First-principles data

ε-InSe [P-6m2], sheet, 3 layers by HSEsol -> calculated band gap Eg 1.42 eV [measured: InSe (P-6m2): optical gap = 2.84 eV (film, 1 layer, 300 K, photoluminescence)]
SnGeO4 [Cmmm], (010) surface, 10.0 Å film by HSE06@PBE -> calculated band gap Eg 2.22 eV